DFT results

- Ba2CaSe2F2 (space group P-4m2): SevenNet-0+D3(BJ) (machine-learned potential) bulk modulus K 42 GPa
- TaIrSi (space group Pnma): HSE06 bulk modulus K 286 GPa
- orthorhombic Mg5 Mn1 Pt6 (space group #71): PBEsol (remark: not the ground state) bulk modulus K 145 GPa
- zinc-blende iron mononitride (space group #216): PBEsol bulk modulus K 302 GPa [experiment: FeN (P63/mmc): bulk modulus = 198 GPa (synchrotron powder XRD in a diamond anvil cell)]